Within r2SCAN+SOC, cubic Mg4ScY3 in #229 (remark: doubtful: it includes the strain energy of another functional's geometry) is found to have a formation energy from the elements of -0.10 eV per atom. Within DFT-PBE, monoclinic GeNi4Si3 in #6 ((001)-plane biaxial strain: +1.6%) is found to have a longest Si–neighbour distance in the first coordination sphere of 2.791 Å and a strain perpendicular to the (001) plane of -1.690 %. A 2D sheet of Sb2SeTe2 was studied in DFT-HSE06, where its calculated E_gap equals 0.96 eV. Within DFT-r2SCAN, cubic perovskite O3PbSn (remark: without LO-TO splitting) is found to have a highest optical phonon frequency at Γ of 692 cm-1. Within TASK, SnGeC2 in Cm (+0.5% biaxial strain in the (001) plane) is found to have a calculated E_gap of 2.49 eV. Within DFT-r2SCAN, orthorhombic IrSiZr in #62 (remark: doubtful: it includes the strain energy of another functional's geometry) is found to have a formation energy from the elements of -1.21 eV per atom. Within DFT (LDA), bcc Au (remark: doubtful) is found to have an electronic DOS in a window of about ±0.2 eV centered on the Fermi energy of 0.279 states/eV per atom. trigonal BiMg2SbYb in #156 (-0.75% [0001] uniaxial strain) was studied in DFT-PBE (remark: without LO-TO splitting), where its highest optical phonon frequency at Γ equals 226 cm-1. Within DFT-r2SCAN, orthorhombic GePtSiTi in #31 (+3% [100] uniaxial strain) is found to have a lattice parameter a of 3.706 Å, a length of lattice vector b of 5.527 Å, a c of 6.283 Å, a theoretical density of 8.867 g/cc, a mean nearest-neighbor separation of 2.554 Å and a shortest Ge–X distance (X in the first shell) of 2.561 Å. Within HSE06@PBE, zinc-blende InP in F-43m (+2% biaxial strain in the (001) plane, other dimensions held) is found to have a calculated Eg^dir of 0.761 eV. Experimentally, InP (F-43m) has a band gap of 1.3 eV (p-type). Within EAM (force field), monoclinic Mo2TaW in #10 is found to have a Voigt–Reuss–Hill shear modulus of 115.1 GPa, a Hill Young's modulus EH of 301.1 GPa, an isotropic Poisson ratio (VRH) of 0.308, a polycrystalline longitudinal sound velocity of 5.394 km/s, a transverse acoustic velocity vT in polycrystalline form of 2.843 km/s and a Debye temperature ΘD from the average sound velocity of 373.8 K. Within PW91, tetragonal BaCaF4 in #123 ((001)-plane biaxial strain: +3%) is found to have a calculated E_gap of 6.26 eV. Within DFT-PBE, brownmillerite In2O5Sr2 in #46 (-2% [001] uniaxial strain) is found to have a longest O–neighbour distance in the first coordination sphere of 2.141 Å and an average transverse strain of 0.570 %. NiCu in I41/amd (+0.75% biaxial strain in the (001) plane) was studied in WC, where its total DOS at the Fermi energy equals 1.024 states/eV per atom and its avg. Fermi velocity vF equals 1.957 10⁵ m/s. Within r2SCAN0, YTaO4 in Cmmm (on the lattice of ScTaO4) is found to have a calculated Eg^dir of 5.561 eV. Measurements on unstrained YTaO4 (C2/c) find a band gap of 5.0 eV (transmittance). Within HSE06@PBE, orthorhombic Sr2Si in Pnma is found to have a calculated Eg^dir of 0.861 eV.